According to PBE+D3(BJ)+SOC, NiAs-type CuSn ((0001) biaxial strain, ε = +2.4%) has an average volume per atom of 19 Å^3/atom. As measured, unstrained CuSn (P63/mmc) has a volume of 19.33 Å³/atom (diffraction).
At the GGA-PBEsol level, ordered K2Se0.5S0.5 in #123 shows an average volume per atom of 34 Å^3/atom.
According to GGA-PBE, pyrite FeS2 in Pa-3 (at 10 GPa) has an average volume per atom of 13 Å^3/atom. In experiments on FeS2 (Pa-3) at ambient pressure, the volume is 13.25 Å³/atom (diffraction).
According to rSCAN, zinc-blende ZnSe in F-43m (-0.8% biaxial strain in the (001) plane) has an average volume per atom of 22 Å^3/atom. Experimentally, unstrained ZnSe (F-43m) has a volume of 22.55 Å³/atom (diffraction).
According to PET-OMAD-S (machine-learned potential), MoVN2 in #187 has an average volume per atom of 9 Å^3/atom.
At the PBE+D3(BJ) level, ordered HgTe0.75Se0.25 in #215 shows an average volume per atom of 34 Å^3/atom.
According to rSCAN, lithium bromide (LiBr) in #216 has an average volume per atom of 25 Å^3/atom. In the lab, LiBr (Fm-3m) shows a volume of 20.81 Å³/atom (diffraction).
According to GGA-PBEsol, YScIn2N4 in R-3m has an average volume per atom of 13 Å^3/atom.